DFT results

Al8As3PSb4 in R3m was studied in PBEsol, where its volume per atom equals 25.7 A^3/atom. Within MACE-MPA-0+D3(BJ) (machine-learned potential), plumbous oxide in Pmn21, #31 (remark: doubtful) is found to have a volume per atom of 18.1 A^3/atom. In the lab, PbO (P4/nmm) shows a volume of 19.67 Å³/atom (182 K, diffraction). TiO2-II in Pbcn was studied in PET-OMat-S (machine-learned potential), where its volume per atom equals 10.5 A^3/atom. Experiment gives TiO2 (P42/mnm) a volume of 10.40 Å³/atom (diffraction). caesium hexafluorosilicate in Fm-3m, #225 was studied in r2SCAN+rVV10, where its volume per atom equals 18.7 A^3/atom. Experiment gives it a volume of 19.52 Å³/atom (diffraction). Within PBE+D3(BJ), ZnSnS3 in R3c, #161 is found to have a volume per atom of 20.0 A^3/atom. Within rev-vdW-DF2, copper(I) gallium oxide in R3m, #160 is found to have a volume per atom of 11.8 A^3/atom. As measured, CuGaO2 (R-3m) has a volume of 11.32 Å³/atom (diffraction). ordered Hf0.5Zr0.5SiO4 in I-4m2, #119 was studied in PBE, where its volume per atom equals 11.1 A^3/atom. nickel dibromide in R-3m, #166 was studied in LDA, where its volume per atom equals 21.3 A^3/atom. When it is measured, the volume is 24.21 Å³/atom (diffraction). C11b niobium disilicide in I4/mmm, #139 was studied in PET-OMat-S (machine-learned potential), where its volume per atom equals 14.9 A^3/atom. As measured, NbSi2 (P6222) has a volume of 14.60 Å³/atom (diffraction). YScGeSiO7 in P1, #1 was studied in PBE, where its volume per atom equals 13.0 A^3/atom. Sc4AlGaN6 in Cm was studied in PBEsol, where its volume per atom equals 12.3 A^3/atom. Within LDA, NiAu3 in C2/m is found to have a volume per atom of 15.1 A^3/atom. MnPdNiAl in P4mm, #99 was studied in PBE, where its volume per atom equals 13.6 A^3/atom. InAlO3 in R-3c, #167 was studied in PBE, where its volume per atom equals 12.3 A^3/atom. Within EAM (force field), Al3Ag in Pm-3m, #221 is found to have a volume per atom of 16.7 A^3/atom. Within PBEsol, gallium monophosphide is found to have a volume per atom of 20.1 A^3/atom. In experiments on it, the volume is 20.24 Å³/atom (diffraction).